Simulation summary

GaLaSe<sub>2</sub> in Pm / HSE / mean atomic volume: 24.7 Å3/atom
Ir<sub>2</sub>MgW in Fm-3m / r²SCAN / mean atomic volume: 15.1 Å3/atom
BiGeLa in Cmcm / rev-vdW-DF2 / mean atomic volume: 28.3 Å3/atom
ScCrO3 in R3c / r²SCAN / mean atomic volume: 10.5 Å3/atom
O<sub>5</sub>Sc<sub>2</sub>Ti in Cmcm / r2SCAN+rVV10 / mean atomic volume: 12.4 Å3/atom
Ag<sub>3</sub>SnTe<sub>3</sub> in R-3 / r²SCAN / mean atomic volume: 33.1 Å3/atom
CdPt<sub>7</sub>Sb<sub>2</sub> in I4/mmm / r²SCAN / mean atomic volume: 18.0 Å3/atom
Sr2PdPt2 in Immm / r²SCAN / mean atomic volume: 23.2 Å3/atom
CuCrSe2 in R3m / r²SCAN / mean atomic volume: 19.1 Å3/atom [experiment: volume 18.89 Å³/atom (diffraction)]
As<sub>2</sub>SSc<sub>3</sub> in Immm / r²SCAN / mean atomic volume: 19.6 Å3/atom
C<sub>4</sub>O<sub>3</sub>Zr<sub>8</sub> in C2/m / r²SCAN / mean atomic volume: 13.4 Å3/atom
MnRhGe in Pnma / r²SCAN / mean atomic volume: 14.9 Å3/atom [experiment: MnRhGe (Ima2): volume 14.71 Å³/atom (diffraction)]